LaTlSe₃ in Pmmn, orthorhombic by r²SCAN+rVV10 → volume per atom 29.9 Å³/atom
silicon nitride in Pnma, orthorhombic by r2SCAN → energy relative to competing phases 43 meV/atom
Ca2ScVO6 in R3 by r2SCAN → computed band gap E_g 2.28 eV
PtPdRa₂ in P3̄m1, trigonal by r2SCAN → E_f -0.63 eV/atom
cerium(IV) germanate in I4₁/amd, tetragonal by r²SCAN, of the electrons alone, at long wavelengths → optical index n 2.314, birefringence 0.017
MoZnN₂ in P6₃mc, hexagonal by r2SCAN → computed direct band gap 1.51 eV
Pt₂Be₃Se₅ in I4̄m2, tetragonal by r2SCAN → E_f -0.70 eV/atom
SrCd2P2 in P-3m1 by HSE06 → computed direct band gap 1.54 eV [experimental value: band gap 1.29 eV (a direct gap, at 298 K, by photoluminescence, on a powder)]